First-principles data

## NiAg9 (P-6m2)
MACE-MPA-0 (machine-learned potential) results
bulk modulus: 85 GPa

## CaFCl (P4/nmm), -0.75% biaxial strain in the (001) plane
DFT-PBE results
volume: 17.7 Å³ per atom
expt.: unstrained CaFCl (P4/nmm): volume = 17.23 Å³/atom (diffraction)

## Cd4Hg2SeS5 (P3m1)
DFT-PBEsol results
formation energy: -0.48 eV per atom

## Ge2Bi2Te5 (Cm)
DFT (LDA) results
remark: doubtful: it includes the strain energy of another functional's geometry
formation energy: -0.06 eV per atom
expt.: Ge2Bi2Te5 (P-3m1): formation enthalpy = -210 kJ/mol (powder, 298 K, EMF of concentration cells)

## PbZrO3 (Pnma), +2% uniaxial strain along [010]
PET-OMat-S+D3(BJ) (machine-learned potential) results
volume: 14.3 Å³ per atom
expt.: unstrained PbZrO3 (Pbam): volume = 14.25 Å³/atom (300 K, diffraction)

## zinc-blende AlAs (F-43m)
hybrid DFT (HSE06) results
theoretical smallest direct gap: 2.838 eV
expt.: smallest direct gap = 3.14 eV (zincblende, 300 K, transmission)

## double perovskite Cs2NaYCl6, at 1 GPa
revPBE results
mean electron effective mass: 1.42 electron masses

## PtPdSi (Amm2), -0.8% biaxial strain in the (001) plane
DFT-PBEsol results
longest distance from Pd to its first shell of neighbours: 2.840 Å
strain normal to the (001) plane: 1.190 %